According to DFT (PBEsol), Al3BN4 in P-43m (+2.4% biaxial strain in the (001) plane) (remark: without LO-TO splitting) has a highest-frequency Γ mode without LO–TO splitting of 750 1/cm.
At the PET-MAD-S 1.6 (machine-learned potential) level, ordered Hg₀.₈Zn₀.₂Se in I4̄m2, tetragonal (remark: without LO-TO splitting) shows a highest-frequency Γ mode without LO–TO splitting of 197 1/cm.
According to PET-OMat-S (machine-learned potential), rock-salt LuTe in Fm-3m (remark: without LO-TO splitting) has a highest-frequency Γ mode without LO–TO splitting of 142 1/cm.
At the DFT (r2SCAN) level, Nb2CuAl in Pmmm (+2% biaxial strain in the (001) plane, other dimensions held) (remark: without LO-TO splitting) shows a highest-frequency Γ mode without LO–TO splitting of 329 1/cm.
At the DFT (PBE) level, CdNiS2 in R3m (remark: without LO-TO splitting) shows a highest-frequency Γ mode without LO–TO splitting of 317 1/cm.
According to DFT (PBE), C₂SiTi in P3m1, trigonal (+1% biaxial strain in the (0001) plane) (remark: without LO-TO splitting) has a highest-frequency Γ mode without LO–TO splitting of 708 1/cm.
At the PET-MAD-S 1.6 (machine-learned potential) level, AlIn₂P₂Sb in I4̄m2, tetragonal (on the lattice of In2AlAs2Sb) (remark: without LO-TO splitting) shows a highest-frequency Γ mode without LO–TO splitting of 361 1/cm.
According to MACE-MPA-0 (machine-learned potential), In3GaS4 in Cmmm (remark: without LO-TO splitting) has a highest-frequency Γ mode without LO–TO splitting of 208 1/cm.
According to DFT (PBE), BaCsI₃ in Pm3̄m, cubic (remark: without LO-TO splitting) has a highest-frequency Γ mode without LO–TO splitting of 114 1/cm.
At the DFT (r2SCAN) level, rock-salt RbF in Fm-3m (remark: without LO-TO splitting) shows a highest-frequency Γ mode without LO–TO splitting of 158 1/cm. As measured, it has a highest zone-centre phonon of 156 cm⁻¹ (far-infrared reflection).
According to PET-OMat-S (machine-learned potential), Ta2W3MoC6 in Cm (remark: without LO-TO splitting) has a highest-frequency Γ mode without LO–TO splitting of 648 1/cm.
At the PET-OMat-S (machine-learned potential) level, MnReS₄ in P2/m, monoclinic (remark: without LO-TO splitting) shows a highest-frequency Γ mode without LO–TO splitting of 443 1/cm.